First-principles data

## InBiV2O8 (I-4m2, No. 119)
DFT-r2SCAN results
average volume per atom: 13.2 A^3/atom

## BaSnV2O8 (P-3m1, No. 164)
HISS+SOC results
lowest ω_opt(Γ) (< 0 if imaginary): 21.35 cm⁻¹

## ScNbGe (P4/nmm, No. 129)
rev-vdW-DF2 results
formation energy from the elements: -0.62 eV atom⁻¹

## V2Pd (P4/nmm, No. 129)
DFT-HSE06 results
incompressibility: 196 GPa

## Mn3Ge (I4/mmm, No. 139), +0.5% biaxial strain in the (100) plane
DFT-PBEsol results
remark: not the ground state; without LO-TO splitting
ω_max(Γ): 316 cm⁻¹

## NbAuAl (P6_3/mmc, No. 194)
DFT (LDA) results
formation energy from the elements: -0.33 eV atom⁻¹

## Cs2LiCdF6 (I4/mmm)
SevenNet-0 (machine-learned potential) results
incompressibility: 28 GPa

## SrS2 (strontium disulfide) (I4/mcm, No. 140)
DFT-PBEsol results
formation energy from the elements: -1.46 eV atom⁻¹

## Ni3In (Pm-3m, No. 221)
DFT-PBEsol results
lowest ω_opt(Γ) (< 0 if imaginary): 133.8 cm⁻¹

## ordered Ti2CoAl2.5Ga0.5 (I4/mmm, No. 139)
DFT-r2SCAN results
formation energy from the elements: -0.50 eV atom⁻¹

## Na2LiAsSe4 (I-4)
PET-OMat-S (machine-learned potential) results
remark: without LO-TO splitting
ω_max(Γ): 363 cm⁻¹

## LiNbO3 (LN) (P4mm, No. 99)
DFT-PBEsol results
lowest ω_opt(Γ) (< 0 if imaginary): 167.8 cm⁻¹
average ε_∞: 4.734
static refractive index n(0) averaged over directions: 2.176
birefringence n_∥ − n_⊥ relative to the optic axis: -0.170
measured: LiNbO3 (R3c): electronic permittivity 4.5 (single crystal, at 1060 nm, square of refractive index at 1.06 um), refractive index 2.15 (at 1300 nm), size of the birefringence 0.086 (single crystal, at 633 nm)

## Mg2ZrRh4Ge (P4/mmm)
DFT-PBEsol results
average volume per atom: 14.8 A^3/atom

## LaBr3 (Cmcm)
SevenNet-l3i5+D3(BJ) (machine-learned potential) results
average volume per atom: 30.5 A^3/atom
measured: LaBr3 (P63/m): volume 30.98 Å³/atom (diffraction)

## ordered In0.6Ga0.2Al0.2N (R3m, No. 160)
GFN1-xTB (tight binding) results
lowest ω_opt(Γ) (< 0 if imaginary): 45.38 cm⁻¹

## ordered CdSe0.2Te0.8 (R3m, No. 160), -2% biaxial strain in the (0001) plane
Stillinger-Weber (force field) results
average volume per atom: 31.8 A^3/atom

## chalcopyrite-type zinc tin antimonide, -3% uniaxial strain along [110], other dimensions held
SOGGA results
lowest ω_opt(Γ) (< 0 if imaginary): 33.20 cm⁻¹

## CsClI6 (R-3m, No. 166)
PET-MAD-S 1.6 (machine-learned potential) results
average volume per atom: 46.7 A^3/atom

## MgFe2O3 (C2/m)
DFT-r2SCAN results
remark: not the ground state
average volume per atom: 9.7 A^3/atom

## CdHg2Cu2Te5 (R3m, No. 160)
DFT-r2SCAN results
formation energy from the elements: -0.16 eV atom⁻¹

## Mo3Sn (P4/mmm, No. 123)
DFT-HSE06 results
lowest ω_opt(Γ) (< 0 if imaginary): -129.5 cm⁻¹

## KBaHgAs (F-43m, No. 216)
LDA (VWN) results
hole effective mass (harmonic mean over directions): 0.466 m_e

## SrPd2As2 (I4/mmm, No. 139)
PBEsol+SOC results
density of states within about 0.2 eV of the Fermi energy: 0.394 states/eV per atom

## MnCu4In (F-43m)
DFT-r2SCAN results
average volume per atom: 13.8 A^3/atom